Simulation summary

Task: estimate the DFT (r2SCAN) result for a P atom occupying a N lattice site (site 6 of 6) in In2Ga3AlN6 (P3m1) (1 in 24).
Answer: substitution energy 1.8 eV

Q: What does PET-MAD-S 1.6 (machine-learned potential) give for A15 tungsten?
A: The volume is 16 Å³/atom.
In the lab, it shows a volume of 16.42 Å³/atom (diffraction).

Q: What does PET-OMAD-S (machine-learned potential) give for Pb4SnSeTe4 (R3m)?
A: The volume is 32 Å³/atom.

Task: estimate the DFT (PBE) result for a sheet of Bi3Sb3Se8S.
Answer: hole mass (harmonic mean over directions) 0.998 m_e and energy of mixing from BiSbS3 and BiSbSe3 as such sheets -0.266 meV/atom

Task: estimate the DFT (PBEsol) result for the (0001) surface of dhcp Co (P63/mmc) (9.9 Å film).
Answer: work function 5.2 eV
As measured, Co (hcp, P63/mmc) has a work function of 5.1 eV ((0001) face, 300 K, photoemission).

Task: estimate the DFT (PBE) result for Cu3TaSeS3 (R3m).
Answer: formation energy -0.6 eV/atom

Q: What does DFT (r2SCAN) give for the LiBSe2 (11-20) surface (P3m1) (8.8 Å film)?
A: The ionization energy is 4.6 eV.

Task: estimate the DFT (PBE) result for TaNiSi (F-43m).
Answer: density of states within about 0.4 eV of the Fermi level 0.673 states/eV per atom

Q: What does PET-OMat-S+D3(BJ) (machine-learned potential) give for ordered In0.5Ga0.5Se (P-3m1)?
A: The shear modulus (Hill average) is 15.57 GPa, the Young's modulus (Hill average) is 39.74 GPa, the elastic constant C11 is 71.93 GPa, the elastic constant C12 is 24.35 GPa, the elastic constant C13 is 11.81 GPa and the elastic constant C33 is 41.24 GPa.

Q: What does SevenNet-l3i5 (machine-learned potential) give for cupric oxide (P42/mmc)?
A: The volume is 11 Å³/atom.
Experimentally, CuO (C2/c) has a volume of 10.13 Å³/atom (diffraction).

Task: estimate the DFT (PBEsol) result for the FeSi-type ZrSb (001) surface (8.4 Å film).
Answer: density of states within about 0.4 eV of the Fermi level 0.645 states/eV per atom

Q: What does hybrid DFT (HSE06) give for the (110) surface of rock-salt ScN (Fm-3m) (16.0 Å film)?
A: The calculated band gap is 1.0 eV.
Measurements on bulk ScN (Fm-3m) find a band gap of 0.9 eV.

Q: What does MACE-MPA-0 (machine-learned potential) give for zinc-blende boron nitride?
A: The formation energy is -1.3 eV/atom.
When it is measured, the formation enthalpy is -266.8 kJ/mol (cubic (c-BN), 298 K, fluorine combustion calorimetry).

Q: What does PBEsol+U give for the layered perovskite LiLaTiO4 (100) surface (3.8 Å film)?
A: The ionization energy is 5.7 eV.

Q: What does EAM (force field) give for the (10-11) surface of Au4Cu (R-3m) (5.0 Å film)?
A: The surface energy is 1.4 J/m2.
Measurements on Cu0.2Au0.8 (alloy) find a mean surface energy of 1.14 J/m² (1123 K).

Q: What does DFT (r2SCAN) give for InGaAlBSb4 (Cm)?
A: The volume is 28 Å³/atom.